{"formula": "Rb2VF4", "sg": "No. 139", "case": "ε_biax = -1% in the (001) plane", "xc": "PBEsol", "magnetic moment per atom [Bohr magnetons per atom]": 0.00}
{"formula": "VZr2Se3S3", "sg": "No. 1", "xc": "HSE12s", "magnetic moment per atom [Bohr magnetons per atom]": 0.11}
{"formula": "Ta4CoCuAl4", "sg": "No. 38", "xc": "HSE12", "magnetic moment per atom [Bohr magnetons per atom]": 0.20}
{"formula": "L21 Co2FeAl", "case": "+1.5% strain along the [111] axis, no transverse cell relaxation", "xc": "HSE06", "magnetic moment per atom [Bohr magnetons per atom]": 1.31, "experimental value": "unstrained Co2FeAl (Fm-3m): saturation moment per atom = 1.317 μB"}
{"formula": "Fr2MoOI5", "sg": "No. 107", "xc": "TPSS", "remark": "not the ground state", "magnetic moment per atom [Bohr magnetons per atom]": 0.11}
{"formula": "GeMoTe3", "sg": "No. 148", "xc": "N12-SX", "magnetic moment per atom [Bohr magnetons per atom]": 0.60}
{"formula": "MnCrB2", "sg": "No. 38", "xc": "AM05", "magnetic moment per atom [Bohr magnetons per atom]": 0.50}
{"formula": "BaCu3O4", "sg": "No. 65", "case": "uniaxial strain ∥ [001]: +4.5%", "xc": "BEEF-vdW", "magnetic moment per atom [Bohr magnetons per atom]": 0.09}
{"formula": "Na3Ti2CoO6", "sg": "C2/m", "xc": "PBEsol", "magnetic moment per atom [Bohr magnetons per atom]": 0.17}
{"formula": "DyIrSi3", "sg": "I4mm", "case": "+2% uniaxial strain along [100]", "xc": "PBEsol", "magnetic moment per atom [Bohr magnetons per atom]": 0.92}
{"formula": "AuMn2Zn", "sg": "No. 119", "xc": "r2SCAN", "remark": "not the ground state", "magnetic moment per atom [Bohr magnetons per atom]": 2.03}
{"formula": "RbCrS2", "sg": "No. 160", "case": "ε_biax = +1% in the (10-10) plane", "xc": "revTPSS", "magnetic moment per atom [Bohr magnetons per atom]": 0.75}
{"formula": "plutonium trichloride", "sg": "No. 176", "xc": "WC", "magnetic moment per atom [Bohr magnetons per atom]": 1.25}
{"formula": "V4FeCo5Al2", "sg": "I4/mmm", "xc": "PBEsol", "magnetic moment per atom [Bohr magnetons per atom]": 0.53}
{"formula": "Cu2CrScO4", "sg": "No. 12", "xc": "HSEsol", "magnetic moment per atom [Bohr magnetons per atom]": 0.00}
{"formula": "L12 Fe3Ge", "case": "uniaxial strain ∥ [111]: -2%", "xc": "r2SCAN+SOC", "magnetic moment per atom [Bohr magnetons per atom]": 1.95, "experimental value": "unstrained Fe3Ge (Pm-3m): net moment = 1.65 μB/atom (by magnetisation measurements)"}
{"formula": "MnPb", "sg": "No. 198", "xc": "optB86b-vdW", "magnetic moment per atom [Bohr magnetons per atom]": 1.82}
{"formula": "VH4O2Br2", "sg": "C2/m", "xc": "RS-DDH", "remark": "not the ground state", "magnetic moment per atom [Bohr magnetons per atom]": 0.33}
{"formula": "VMnAs", "sg": "No. 129", "xc": "LDA", "magnetic moment per atom [Bohr magnetons per atom]": 0.00}
{"formula": "LiMn2IO6", "sg": "No. 146", "xc": "PBEsol", "magnetic moment per atom [Bohr magnetons per atom]": 0.20}
{"formula": "Cd4MnSe2Te3", "sg": "No. 44", "xc": "vdW-DF2", "remark": "not the ground state", "magnetic moment per atom [Bohr magnetons per atom]": 0.50}
{"formula": "FeCuO", "sg": "No. 129", "xc": "LDA+U", "remark": "not the ground state", "magnetic moment per atom [Bohr magnetons per atom]": 1.35}
{"formula": "LaCo4Ga", "sg": "No. 65", "xc": "HSE06", "magnetic moment per atom [Bohr magnetons per atom]": 1.28}
{"formula": "TiNiIrSn", "sg": "No. 119", "case": "with the lattice vectors of TiIrRhSn", "xc": "HISS", "magnetic moment per atom [Bohr magnetons per atom]": 0.25}
{"formula": "LaFe2Ga2", "sg": "I4/mmm", "xc": "r2SCAN+rVV10", "magnetic moment per atom [Bohr magnetons per atom]": 0.96}
{"formula": "AgMn2InTe4", "sg": "No. 121", "case": "ε_biax = -0.75% in the (001) plane", "xc": "PBEsol+U", "magnetic moment per atom [Bohr magnetons per atom]": 0.00}
{"formula": "CoRh2Pt", "sg": "No. 119", "xc": "PBEsol", "magnetic moment per atom [Bohr magnetons per atom]": 0.56}
{"formula": "NdPt2", "sg": "Fd-3m", "xc": "LDA", "magnetic moment per atom [Bohr magnetons per atom]": 1.11, "experimental value": "saturation moment per atom = 0.703 μB"}
{"formula": "Heusler ScCo2Sn", "xc": "MS1", "magnetic moment per atom [Bohr magnetons per atom]": 0.37, "experimental value": "saturation moment per atom = 0.255 μB (at 4.2 or 5 K)"}
{"formula": "HgCrF6", "sg": "R-3", "xc": "PBEsol", "magnetic moment per atom [Bohr magnetons per atom]": 0.25}
{"formula": "TiBiTe2", "sg": "No. 187", "xc": "LDA", "magnetic moment per atom [Bohr magnetons per atom]": 0.00}
{"formula": "MnGa4", "sg": "No. 229", "case": "(111) biaxial strain, ε_∥ = +2%, ε_⊥ = 0", "xc": "rMS-RPBEl", "magnetic moment per atom [Bohr magnetons per atom]": 0.00}